Compound & Symmetry & Case & Theory & Volume [Å³/atom] & expt. \\
\hline
tetragonal In₅Bi₃ & No. 140 & - & PET-OMAD-S (machine-learned potential) & 28 & - \\
trigonal RuMo₂Si₆ & No. 164 & - & MACE-MPA-0 (machine-learned potential) & 15 & - \\
orthorhombic ordered W₀.₅Mo₀.₅O₃ & No. 25 & - & PET-OMat-S (machine-learned potential) & 14 & - \\
trigonal ordered Ge₀.₆₂₅Si₀.₃₇₅ & No. 156 & +1.2% biaxial strain in the (0001) plane & DFT-r2SCAN & 22 & - \\
Te3O4 & Pmmm & - & PBE+D3 & 23 & - \\
tetragonal Ca₂SnTiO₆ & No. 123 & - & rigid-ion Morse (force field) & 12 & - \\
monoclinic Au₃Al₂GaS₆ & No. 8 & - & PET-OMat-S (machine-learned potential) & 23 & - \\
Y2Sc3Al2N7 & Imm2 & - & DFT-PBE & 12 & - \\
wurtzite magnesia & No. 186 & - & DFT-PBEsol & 12 & MgO (Fm-3m): volume = 9.35 Å³/atom (300 K, diffraction) \\
ScInN2 & C2/m & - & DFT-r2SCAN & 12 & - \\
orthorhombic ScVGe₄ & No. 22 & -0.5% biaxial strain in the (010) plane & PET-OMat-S (machine-learned potential) & 17 & - \\
rhombohedral CdPtH₆ & No. 148 & at 1.5 GPa & DFT (LDA) & 8 & - \\
trigonal ordered PtS₀.₅SeTe₀.₅ & No. 156 & - & PBE+D3(BJ) & 20 & - \\
wurtzite BeTe & P63mc & - & SCAN & 22 & - \\
cubic germanium monosulfide & No. 225 & - & DFT-PBE & 20 & GeS (Pnma): volume = 20.48 Å³/atom (diffraction) \\
trigonal TiTaNbC₃ & No. 164 & - & SevenNet-0 (machine-learned potential) & 11 & - \\
In2Al2AsSb3 & Imm2 & at 1 GPa & DFT-r2SCAN & 25 & - \\
orthorhombic NbWMo & No. 42 & - & DFT-PBEsol & 16 & - \\
rhombohedral ordered Si₀.₅Ge₀.₂₅Sn₀.₂₅ & No. 160 & +1% uniaxial strain along [0001] & GFN1-xTB (tight binding) & 25 & - \\
monoclinic Ge₂ScSb₃Te₄Se₄ & No. 8 & - & PET-OMAD-S (machine-learned potential) & 28 & - \\
orthorhombic ordered Ta₀.₅Nb₀.₅O₂ & No. 65 & - & DFT-r2SCAN & 12 & - \\
tetragonal CuAsSe₂ & No. 115 & - & PET-OMat-S (machine-learned potential) & 24 & - \\
orthorhombic ordered Mg₀.₄Hg₀.₆Te & No. 44 & - & DFT-PBEsol & 34 & - \\
TaSi3C4 & Cm & +1.5% biaxial strain in the (100) plane & DFT-PBE & 11 & - \\